First-principles data

Task: estimate the optB88-vdW result for Br₄InNa in P3m1, trigonal.
Answer: calculated electronic band gap 0.00 eV

Task: estimate the PBEsol0 result for MoSeTe in P6₃mc, hexagonal (+0.8% biaxial strain in the (0001) plane).
Answer: calculated electronic band gap 1.63 eV

Task: estimate the DFT (r2SCAN) result for Hg₂SSe in P3m1, trigonal (-1% uniaxial strain along [0001]).
Answer: calculated electronic band gap 0.00 eV

Task: estimate the HSE06@PBE result for Al₇Te₁₀ in R32, rhombohedral (-1% biaxial strain in the (10-10) plane) (remark: doubtful: the k-points may have missed a band edge, or a crossing of bands).
Answer: calculated electronic band gap 2.19 eV

Task: estimate the PBE0@PBE result for K3TaO8 in I-42m.
Answer: calculated electronic band gap 6.32 eV

Task: estimate the RPBE result for MoO₆W in P4/n, tetragonal.
Answer: calculated electronic band gap 0.81 eV

Task: estimate the PBE0 result for stishovite (SiO2) in P42/mnm.
Answer: calculated electronic band gap 8.06 eV
As measured, it has an optical gap of 8.75 eV (single crystal, 290 K, optical absorption threshold).

Task: estimate the PBE+D3 result for CdMg₂O₄Zn in P4/mmm, tetragonal (+2% biaxial strain in the (110) plane).
Answer: calculated electronic band gap 0.20 eV

Task: estimate the GW (G₀W₀@PBEsol) result for rock-salt lithium chloride in Fm-3m, cubic (+4.5% biaxial strain in the (110) plane, other dimensions held).
Answer: calculated electronic band gap 8.38 eV
Experiment gives unstrained LiCl (rock-salt, Fm-3m) a band gap of 9.5 eV (approximate).

Q: What does HSE06@PBE give for T2-Al₂C₂Mg?
A: The calculated electronic band gap is 2.50 eV.

Q: What does r2SCAN+rVV10 give for PtS₂Se₂Sn in C2/m, monoclinic?
A: The calculated electronic band gap is 0.00 eV.

Q: What does HSE06@PBE give for Cd₄SeTe₃ in Pmm2, orthorhombic?
A: The calculated electronic band gap is 1.29 eV.